First-principles data

ordered Zr0.5Ti0.5Te2 [#10]
functional: LDA
wavenumber of the lowest-lying optical phonon at the Brillouin zone centre (negative if imaginary): 83.18 cm-1

LiZrIrSi [#216]
functional: vdW-DF-cx
wavenumber of the lowest-lying optical phonon at the Brillouin zone centre (negative if imaginary): 193.5 cm-1

H2InF5 [P1]
functional: r2SCAN+D3(BJ)
remark: doubtful
harmonic average of the effective mass of holes over crystal directions: 4.679 m_e

In4Al2As3Sb3 [P3m1]
functional: GGA-PBEsol
single-crystal elastic constant C44: 21.69 GPa
ν_VRH: 0.297
empirical Vickers hardness estimate: 3.617 GPa
longitudinal acoustic velocity (polycrystalline average): 4.001 km s⁻¹
aggregate shear-wave velocity VS: 2.149 km s⁻¹
Debye temperature from elastic constants: 231.4 K

ordered In2.5Ga0.5S4 [#82], at p = 8 GPa
functional: r²SCAN
cell volume per atom: 19.3 A^3/atom

In5N4P [#160]
functional: SevenNet-l3i5 (machine-learned potential)
remark: without LO-TO splitting
highest optical phonon frequency at Γ: 532 cm-1

TaMo5 [#65], at p = 10 GPa
functional: r2SCAN+D3(BJ)-ATM
calculated band gap: 0.00 eV

Ti3RhZn2 [#99]
functional: GGA-PBEsol
density of states within about 0.2 eV of the Fermi energy: 0.693 states/eV per atom
Voigt–Reuss–Hill shear modulus: 55.84 GPa
isotropic Young's modulus in the Voigt–Reuss–Hill (VRH) scheme: 148.2 GPa
single-crystal elastic constant C11: 176.2 GPa
single-crystal elastic constant C12: 135.4 GPa
single-crystal elastic constant C13: 125.5 GPa

TaRhCo [P63/mmc], +3% biaxial strain in the (0001) plane, other dimensions held
functional: r²SCAN
wavenumber of the lowest-lying optical phonon at the Brillouin zone centre (negative if imaginary): 68.09 cm-1

ordered AlP0.5Sb0.5 [#156], +3% strain along the [11-20] axis, no transverse cell relaxation
functional: HSE06
calculated band gap: 0.71 eV

Tl2PtIBr5 [#107]
functional: SevenNet-0 (machine-learned potential)
remark: without LO-TO splitting
highest optical phonon frequency at Γ: 191 cm-1

MoW3N2 [Pmm2]
functional: LAK
density of states within about 0.4 eV of the Fermi energy: 0.330 states/eV per atom

Cs2NaInBr3Cl3 [Fmm2]
functional: LDA
remark: doubtful: the cell and its end members may not have kept one structure
enthalpy of mixing ΔH_mix from the Fm-3m end members Cs2NaInCl6 and Cs2NaInBr6: 5.931 meV per atom

LaAu5F8 [#119]
functional: GGA-PBEsol
cell volume per atom: 19.0 A^3/atom

BeZnS2 [#26]
functional: PET-MAD-S 1.6 (machine-learned potential)
Debye temperature from elastic constants: 478.8 K

stannic oxide [#154]
functional: LDA
cell volume per atom: 14.7 A^3/atom
experiment: SnO2 (P42/mnm): volume 11.91 Å³/atom (diffraction)

tetragonal hafnium dioxide, (110) in-plane biaxial strain of -3%
functional: HSE06
calculated minimum direct energy gap: 6.239 eV
experiment: unstrained HfO2 (phase not stated): smallest direct gap 5.9 eV

D019 WCo3, (10-10) in-plane biaxial strain of -1.5%
functional: GGA-PBEsol
wavenumber of the lowest-lying optical phonon at the Brillouin zone centre (negative if imaginary): 108.8 cm-1

PtPd3 [#187]
functional: HISS
density of states within about 0.2 eV of the Fermi energy: 1.201 states/eV per atom
Fermi velocity averaged over the Fermi surface: 3.816 10⁵ m/s

SrRuTeO6 [P312], -2.4% uniaxial strain along [0001], other dimensions held
functional: GGA-PBEsol
net magnetization: 0.22 Bohr magnetons per atom

BaScAgS2Se [#63]
functional: GGA-PBEsol
remark: doubtful
εs: 27.0

SiGe4C [P3m1]
functional: r²SCAN
remark: without LO-TO splitting
highest optical phonon frequency at Γ: 646 cm-1

BeCdSi2As4 [#82]
functional: HLE16
remark: doubtful
me*: 0.14 m_e

NiCu3In2 [#164]
functional: TM
cell volume per atom: 14.1 A^3/atom

ordered Sn0.75Ge0.25O2 [#115]
functional: PET-OMAD-S (machine-learned potential)
cell volume per atom: 12.9 A^3/atom

La4Ga2Pb3Ge3 [C2]
functional: LDA
density of states within about 0.4 eV of the Fermi energy: 0.514 states/eV per atom

CoNi [#166]
functional: TM
density of states within about 0.2 eV of the Fermi energy: 1.062 states/eV per atom
Fermi velocity averaged over the Fermi surface: 3.531 10⁵ m/s
near-EF spin polarization: -71.85 %
highest spin moment of any atom: 1.728 μB
experiment: CoNi (Fm-3m): ordered moment 1.8 μB (for Co, neutron diffraction)

L12 TaCo3 [Pm-3m]
functional: r²SCAN
cell volume per atom: 11.7 A^3/atom
experiment: volume 12.36 Å³/atom (diffraction)

InTiGa2 [P4/mmm]
functional: LDA
remark: without LO-TO splitting
highest optical phonon frequency at Γ: 233 cm-1

selenium(IV) oxide [#19]
functional: AM05
direction-averaged optical dielectric constant: 3.980
directionally averaged long-wavelength refractive index: 1.995
experiment: SeO2 (P42/mbc): refractive index 1.76 (at 589 nm)

K2MgCdBi2 [#115]
functional: GGA-PBEsol
bulk modulus K: 21 GPa

zinc-blende SiGe [F-43m]
functional: TASK
calculated band gap: 1.11 eV
experiment: Si0.5Ge0.5 (alloy, amorphous): optical gap 1.45 eV (film, hydrogenated a-Si,Ge:H, about 50 at.% Ge, glow discharge, Tauc plot)